Simulation summary

| crystal | space group | case | expt. | method | remark | result |
|---|---|---|---|---|---|---|
| ErZnAsO | R-3m | - | - | SevenNet-0 (machine-learned potential) | - | elastic constant C44 30.95 GPa; Poisson's ratio (Hill average) 0.324; longitudinal speed of sound in a polycrystal 4.028 km/s; transverse speed of sound in a polycrystal 2.056 km/s; elastic Debye temperature 264.5 K |
| Hf3NbCN3 | Amm2 | - | - | MACE-MPA-0 (machine-learned potential) | - | lowest optical phonon at the zone centre (negative if imaginary) 70.86 cm⁻¹ |
| In5N2PAs2 | R3m | - | - | PET-OMAD-S (machine-learned potential) | - | formation energy 0.07 eV/atom |
| SrPd2Pt2Ag | Imm2 | - | - | MS-B86bl | - | density of states within about 0.2 eV of the Fermi level 0.587 states/eV per atom |
| SbSCl | P3m1 | - | - | PET-MAD-S 1.6+D3(BJ) (machine-learned potential) | - | formation energy -0.63 eV/atom |
| ThSiSe | I4/mmm | - | ThSiSe (tetragonal, P4/nmm): density 7.96 g/cm³ (directly measured density) | PBEsol | - | lattice constant a 3.956 Å; lattice constant c 17.46 Å; density 8.240 g/cm³; mean distance to the nearest neighbour 2.912 Å; shortest distance from Si to its first shell of neighbours 2.797 Å; longest distance from Si to its first shell of neighbours 3.035 Å |
| SrI2 | P-62m | - | SrI2 (Pbca): volume 41.18 Å³/atom (diffraction) | PBEsol | - | volume 36.3 Å³/atom |
| BeO2 | Pa-3 | +2% biaxial strain in the (001) plane | - | AM05 | without LO-TO splitting | highest zone-center phonon frequency 936 cm-1 |